DFT results

Q: What does hybrid DFT (HSE06) give for ferroelectric orthorhombic HfO2 (under +1.12% shear between [010] and [001])?
A: The calculated smallest direct gap is 6.352 eV, the energy relative to the unstrained cell is 0.417 meV/atom and the shear stress is 1.123 GPa.
As measured, unstrained HfO2 (phase not stated) has a smallest direct gap of 5.9 eV.

Task: estimate the DFT (PBEsol) result for VLi3O4 in P2/c.
Answer: calculated smallest direct gap 2.264 eV
As measured, VLi3O4 (Pmn21) has an optical gap of 3.87 eV (single crystal, UV-visible transmission edge).

Task: estimate the r2SCAN0 result for Tl6OSe2 in P-3m1.
Answer: calculated smallest direct gap 1.932 eV

Q: What does DFT (r2SCAN) give for C6H3I3 in P2_12_12_1?
A: The calculated smallest direct gap is 3.386 eV.

Task: estimate the DFT (PBEsol) result for HfLi2K2S4 in C2/m (under +1.12% shear between [010] and [001]).
Answer: calculated smallest direct gap 1.372 eV

Q: What does hybrid DFT (HSE06) give for Al2Ga5As5Sb2 in R3m?
A: The calculated smallest direct gap is 0.400 eV.

Task: estimate the HSE06+D3(BJ) result for C4H4N8 in P21/c (at 6 GPa).
Answer: calculated smallest direct gap 3.096 eV

Q: What does HSEsol give for ordered HgBe2Se0.5Te2.5 in P3m1?
A: The calculated smallest direct gap is 0.701 eV.

Task: estimate the hybrid DFT (HSE06) result for Sn3TiO8 in Immm ((001) plane strained biaxially by -1%).
Answer: calculated smallest direct gap 4.011 eV, hole mass (harmonic mean over directions) 1.492 m_e, energy relative to the unstrained cell 4.695 meV/atom and mean in-plane stress, positive in tension -6.096 GPa

Task: estimate the hybrid DFT (HSE06) result for CuSiPS in R3m (in the CuSiAsS lattice).
Answer: calculated smallest direct gap 1.327 eV

Q: What does revM11 give for rhombohedral Bi2Se3 (+3% strain applied along the [1-100] axis)?
A: The calculated smallest direct gap is 5.242 eV.
Measurements on unstrained Bi2Se3 (tetradymite, R-3m) find a band gap of 0.27 eV (298 K).

Task: estimate the hybrid DFT (HSE06) result for MgPbP2 in I-42d.
Answer: calculated smallest direct gap 1.147 eV, hole mass (harmonic mean over directions) 0.245 m_e and median energy of the optical transitions 4.144 eV